Simulation summary

According to r2SCAN+rVV10, VAu3 in Pm-3m has a formation energy from the elements of 0.00 eV/atom.
According to the RPA on the bulk modulus (on r2SCAN's orbitals), AcRbTe2 in Fm-3m, no. 225 has a random phase approximation (RPA) bulk modulus B of 43 GPa.
At the r2SCAN+DMFT at 600 K with U = 3 eV and a fixed double counting level, Ni2Pd3 in P-3m1, no. 164 (u: 3.0, double counting: fixed, bands: r2scan, kelvin: 600) shows a smaller of the magnetic-ion shares of the valence and conduction band edge states in DMFT, taken as 0 when no gap exists or a wide band sets it of 0.00 %.
At the PBEsol+DMFT at 600 K level, Sr4Nb5O15 in C2/m shows a smaller of the magnetic-ion shares of the valence and conduction band edge states in DMFT, taken as 0 when no gap exists or a wide band sets it of 0.00 %.
According to r²SCAN, H6LaY2 in Immm, no. 71 has a first-step weight loss due to H2 release of 0.62 %.
At the r2SCAN+rVV10 level, Ag3GaI4 in Pmna shows a ρ_calc of 5.49 g/cc and an atomisation energy per atom of 2.50 eV/atom.
According to r2SCAN+rVV10, AgAsInO5 in P2_1/c, no. 14 has a net magnetization of 0.00 μB/atom.
At the r²SCAN level, Al3NbO6 in P1, no. 1 (nonmagnetic calculation) shows an average volume per atom of 9.9 Å³ per atom.
At the r2SCAN+U level, O5Ti2Zn2 in C2/m, no. 12 shows a ρ_calc of 4.75 g/cc and an energy above the lowest-energy combination of other phases of 54 meV per atom.
At the r²SCAN level, MoNSc2 in P4/nmm, no. 129 shows a formation energy from the elements of -1.09 eV/atom.
According to r²SCAN, NiP2Se7 in C2, no. 5 has a formation energy from the elements of -0.10 eV/atom.
At the r²SCAN level, BOs5Re4 in P-6m2, no. 187 (nonmagnetic calculation) shows an average volume per atom of 13.5 Å³ per atom.
According to r²SCAN, the (001) surface of Au2PdV3 in C2/m, no. 12 has a surface energy of 1.54 J m⁻².
According to r2SCAN+rVV10, Co2GaS6Ta in R-3m, no. 166 has a formation energy from the elements of -0.78 eV/atom.
According to r²SCAN, Cu2La in I4_1/amd, no. 141 has an average volume per atom of 20.9 Å³ per atom. Measurements on Cu2La (P6/mmm) find a volume of 20.76 Å³/atom (diffraction).
According to r²SCAN, CuIn3Si2 in P-3m1, no. 164 has a ρ_calc of 5.79 g/cc, an energy above the lowest-energy combination of other phases of 109 meV per atom, an atomisation energy per atom of 3.33 eV/atom and a density of states at the Fermi level of 0.27 per eV per atom.
At the r²SCAN level, Cu2O5Zr2 in P-1, no. 2 shows a ρ_calc of 6.04 g/cc, an energy above the lowest-energy combination of other phases of 73 meV per atom and an atomisation energy per atom of 6.30 eV/atom.
According to PBEsol, CrMo3PtRh11 in Amm2, no. 38 (remark: the magnetic order is undecided) has a largest atomic magnetic moment of 1.58 μB, a magnetic polarization J of 0.00 T, a magnitude of the spin polarisation P at the Fermi energy of 0.00 % and an energy change from FM to the most stable non-FM ordering of -2 meV per magnetic atom.
According to r²SCAN, BaNbSe5Zr in P1, no. 1 has a net magnetization of 0.00 μB/atom.
According to HSE06, Ba3O8Sb2 in R-3m, no. 166 has a first-step weight loss due to O2 release of 2.0 %.
At the r²SCAN level, antiperovskite Mn3NZn shows an average volume per atom of 12.3 Å³ per atom. Experimentally, it has a volume of 11.88 Å³/atom (diffraction).
According to r²SCAN, N2NiTa in C2/m, no. 12 has an average volume per atom of 12.2 Å³ per atom.
At the r2SCAN+U+rVV10 level, BiMnF6 in P-1 shows an average volume per atom of 13.5 Å³ per atom.
According to r²SCAN, Zr5Pb3Si in P63/mcm has an average volume per atom of 22.0 Å³ per atom.